First-principles data

crystal; symmetry; system; method; remark; result; measured
ZrMoTeO8; P3m1; -; PBE+D3(BJ); doubtful: the cell and its end members may not have kept one structure; mixing enthalpy with respect to P-3m1 ZrMo2O8 and P-3m1 ZrTe2O8 1.598 meV/atom; -
Zn2SSe; P-4m2; Al substitutional on Zn, 6.25% Al-doped, under +0.5% (001) epitaxial strain; PBEsol; -; "computed widest band gap in the vicinity of the Fermi level 1.611 eV; computed HOMO-LUMO energy gap ΔE_HL 0.000 eV"; -
Pb2CdS2Se; P-3m1; neutral S vacancy defect, 24 atoms/cell; PBEsol; -; "average outward displacement of the defect's nearest neighbors -0.004 Å; maximum atomic displacement in the host lattice 0.185 Å"; -
LiPd2Sn; Fm-3m; (110) surface, 8.9 Å film; LDA; -; computed bandgap 0.0 eV; -
rock salt BaTe; Fm-3m; (1 1 0) surface plane, 14.7-Å-thick slab; PET-OMAD-S+D3(BJ) (machine-learned potential); -; surface energy 0.7 J/m²; -
BN; Fmm2; neutral N vacancy defect, 24 atoms/cell; r2SCAN; -; "total magnetic moment per cell 0.989 Bohr magnetons; maximum site-projected spin moment 0.106 Bohr magnetons"; -
MgTe; Fm-3m; (110) surface, 8.4 Å film; PBE0@PBE; -; electron affinity 3.4 eV; -
InGaAsSb; R3m; (11-20) surface plane, 4.3-Å-thick slab; CHGNet 0.3.0 (machine-learned potential); -; surface energy 0.2 J/m²; -
3R-LaCuO2; -; Zn substitutional on Cu, 25% Zn doping; PBE; -; "total magnetic moment per cell 0.999 Bohr magnetons; maximum site-projected spin moment 0.098 Bohr magnetons"; -
WMoS4; R3m; Cl substitutional on S (site 3 of 4), 1 of 16 replaced; PBE+D3(BJ); doubtful; "total magnetic moment per cell 0.109 Bohr magnetons; maximum site-projected spin moment 0.031 Bohr magnetons"; -
Mg2SnSiN4; I-4; (100) surface, 4.7 Å film; PBEsol; -; "mean NN distance 1.898 Å; vertical distance between the film's topmost and bottommost nuclei 2.519 Å; closest atom–atom distance 1.748 Å"; -
Pb2SSe; P4/nmm; (100) surface, 8.6 Å film; PBEsol; -; ionization energy 4.5 eV; -
half-Heusler TiNiSn; F-43m; (1 1 0) surface plane, 10.4-Å-thick slab; LDA; -; computed bandgap 0.0 eV; -
orthorhombic SiP2; Pbam; isolated sheet, 2-layer slab; r²SCAN+D3(BJ); -; "mean NN distance 2.240 Å; thickness between the outermost atoms 12.82 Å; mean layer spacing 7.207 Å"; -
GaSb; -; (1 1 0) surface plane, 8.6-Å-thick slab; HSE06@PBE; -; computed minimum vertical band gap 1.579 eV; bulk GaSb (zincblende, F-43m): band gap = 0.75 eV (300 K, direct)
GaN; -; (10-10) surface plane, 11.0-Å-thick slab; HSE06@PBE; -; computed minimum vertical band gap 2.863 eV; bulk GaN (wurtzite, P63mc): band gap = 3.51 eV (2 K)
hexagonal GaP; -; (10-10) surface plane, 13.3-Å-thick slab; revPBE; -; electron affinity 3.7 eV; GaP (cubic, F-43m): electron affinity = 3.8 eV
CsFeS2; Imm2; -; vdW-DF-C09; -; maximum site-projected spin moment 2.941 Bohr magnetons; -
Ag2InAlSe4; I-4; Ga substitutional on Al, 1 of 4 replaced; HSE06@PBE; -; "computed widest band gap in the vicinity of the Fermi level 1.341 eV; computed HOMO-LUMO energy gap ΔE_HL 1.341 eV"; -
CdO; Fm-3m; (001) surface, 11.8 Å film; AM05; -; computed bandgap 0.0 eV; bulk CdO (Fm-3m): optical gap = 2.5 eV
galena (PbS); Fm-3m; Cl substitutional on S, 1 of 16 replaced; LDA; -; substitutional energy -0.3 eV; -
HfC; -; (001)-oriented slab, approximately 14 Å thick; PBEsol; -; DOS within ~0.2 eV of E_F 0.129 states/eV per atom; -
Sb2STe2; P1; neutral Te-on-Sb antisite (site 3 of 6), 30 atoms/cell; PBE+D3(BJ); -; "average outward displacement of the defect's nearest neighbors 0.039 Å; maximum atomic displacement in the host lattice 0.181 Å"; -
HfSnS4; P-3m1; Bi substitutional on Sn, 1 of 4 replaced; PBE+D3(BJ); doubtful; "total magnetic moment per cell 0.101 Bohr magnetons; maximum site-projected spin moment 0.011 Bohr magnetons"; -
InGa3As2Sb2; P3m1; (11-20) surface plane, 6.4-Å-thick slab; r2SCAN; -; surface energy 0.4 J/m²; -
MnTiSe3; P1; -; HSEsol; -; maximum site-projected spin moment 4.124 Bohr magnetons; -
InGa6As2Sb5; R3m; -; LAK; -; DOS within ~0.4 eV of E_F 0.033 states/eV per atom; -
trigonal Te; P3121; (10-11) surface, 9.6 Å film; PBE; doubtful: it includes the strain energy of another functional's geometry; surface energy 0.3 J/m²; -
Fe2RhCo; P4/mmm; (1 1 0) surface plane, 8.2-Å-thick slab; PBEsol; -; workfunction 4.9 eV; -
Si; -; substitutional Al impurity, 3.12% Al doping; PBE; -; "computed widest band gap in the vicinity of the Fermi level 0.536 eV; computed HOMO-LUMO energy gap ΔE_HL 0.000 eV"; undoped Si (Fd-3m): band gap = 1.17 eV (0 K)
FeSi-type MnSi; -; (0 0 1) surface plane, 4.5-Å-thick slab; LDA; -; workfunction 4.4 eV; -
Al5PAs4; R3m; neutral As-on-Al antisite (site 1 of 5), 40 atoms/cell; PBEsol; -; "average outward displacement of the defect's nearest neighbors 0.124 Å; maximum atomic displacement in the host lattice 0.142 Å"; -